Crystal & Space group & Functional & Bulk modulus [GPa] & experiment \\
\hline
Mn2Ge & P63/mmc & r²SCAN & 87 & - \\
Ca2Pt3O8 & R-3m & r²SCAN & 133 & - \\
LiMnPO4 (lithium manganese(II) phosphate) & Pnma & r2SCAN+U & 92 & - \\
Ga4GeSb2Se & I-42m & r²SCAN & 55 & - \\
ordered Mg0.5Hg0.5Se0.5S0.5 & P3m1 & r²SCAN & 53 & - \\
CsInI2 & P21/c & r2SCAN+rVV10 & 11 & - \\
hessite (disilver telluride) & - & r2SCAN+rVV10 & 66 & bulk modulus = 66.48 GPa (monoclinic beta-Ag2Te, powder, 300 K, high-pressure XRD) \\
YPd2Si2 & I4/mmm & r²SCAN & 142 & - \\
Mn(SeO3)2 (manganese(IV) selenite) & P21/c & r²SCAN & 41 & - \\
Cu2CdGeTe2S2 & C2 & r2SCAN+rVV10 & 66 & - \\
LaPd7Cu5 & Imm2 & r²SCAN & 151 & - \\
NiMnSc2O6 & P21/c & r²SCAN & 203 & - \\
NaCuSn2 & Cmcm & r²SCAN & 38 & - \\
Hf4WN4 & I4/m & r²SCAN & 269 & - \\
AgIn5Te8 & P-42m & r2SCAN+rVV10 & 29 & - \\
monoclinic Ga2S3 & Cc & r2SCAN+rVV10 & 42 & bulk modulus = 49 GPa (powder, high-pressure X-ray diffraction data of Lai et al.) \\
TaCo5 & Cmmm & r2SCAN+rVV10 & 236 & - \\
Ba2LaAg5S6 & C2/m & r²SCAN & 55 & - \\
Ba3LaAu4 & P4/mmm & r²SCAN & 43 & - \\
MgCoTi(AsO4)3 & R3c & r2SCAN+U & 123 & - \\
Ca2LaAgF8 & I4/mmm & r²SCAN & 83 & - \\
Y6C3Te2 & R-3m & r²SCAN & 77 & - \\
RhAuBi4 & C2/m & r2SCAN+rVV10 & 62 & - \\
AgCd2AlSe4 & I-42m & r2SCAN+rVV10 & 57 & - \\
YZr3Al8 & P3m1 & r²SCAN & 110 & - \\
Cu2HgSiTe2Se2 & C2 & r²SCAN & 59 & - \\
calcite calcium carbonate & - & r2SCAN+rVV10 & 87 & bulk modulus = 67 GPa (powder, synchrotron X-ray diffraction to 1.75 GPa) \\
Zr2TaTe6 & C2/m & r²SCAN & 21 & - \\
LiTlNiF6 & P42nm & r2SCAN+U & 72 & - \\
MnCo7 & I4/mmm & r²SCAN & 190 & - \\
Pd3Ge4 & R-3m & PBEsol & 126 & - \\
Li3Sn4Se8 & R-3m & r2SCAN+rVV10 & 39 & - \\